First-principles data

Compound; Space group; Case; observed; Functional; Volume [Å³/atom]
trigonal MgPtTe₂Br₂; P3̄m1; -; -; r2SCAN+rVV10; 27.2
tetragonal Cs₂Cu₂ZrTe₄; P4₂/mcm; spin-unpolarized; -; PBE; 34.9
Tl2AgSbSe3; P213; -; -; r2SCAN+rVV10; 29.9
triclinic BaLaCoMnO₆; P1̄; -; -; r2SCAN+U; 12.2
orthorhombic Ni₂RhB; Cmcm; -; -; r2SCAN; 10.1
FeSnF6; R-3; -; volume = 14.09 Å³/atom (diffraction); r2SCAN; 13.7
orthorhombic Ni₃(AsO₄)₂; -; -; volume = 10.51 Å³/atom (diffraction); r2SCAN+U; 10.5
orthorhombic Cs₂BaS₂; Ibam; -; -; r2SCAN+rVV10; 42.8
rhombohedral NaBeSiF₇; R3; -; -; r2SCAN; 19.5
MgFeGe; P4/nmm; -; -; r2SCAN+rVV10; 15.9
BaSiH2; Pnma; -; -; r2SCAN; 18.3
tetragonal Li₂ThTeO₆; P4₂/m; -; -; r2SCAN; 12.4
Ca2C3; P21/c; -; -; r2SCAN; 14.6
monoclinic Cu₂Cd₃Ni₂O₈; C2/m; -; -; r2SCAN; 11.4
orthorhombic Ca₂Ni₃Os₃B₄; Imm2; -; -; PBE; 12.5
rhombohedral LiCdCl₃; R3̄m; -; -; HSE06+D3; 24.3
orthorhombic Li₂CoCrO₄; Imma; -; -; r2SCAN+U; 8.3
tetragonal LiLaIrIn₄; P4/mmm; -; -; r2SCAN; 23.9
trigonal CaTh₂I₆; P3̄m1; -; -; r2SCAN+rVV10; 37.7
tetragonal CeHgAsN; P4/nmm; -; -; r2SCAN; 19.7
L21 Ni₂HfAl; -; -; -; r2SCAN; 13.8
β-RuP₄; P1̄; -; volume = 15.44 Å³/atom (diffraction); PBE; 15.8
orthorhombic NdFeO₃; Pnma; -; volume = 11.82 Å³/atom (293 K, diffraction); HSE06; 11.8
rhombohedral Ca₂MnReO₆; R3; -; -; r2SCAN; 11.8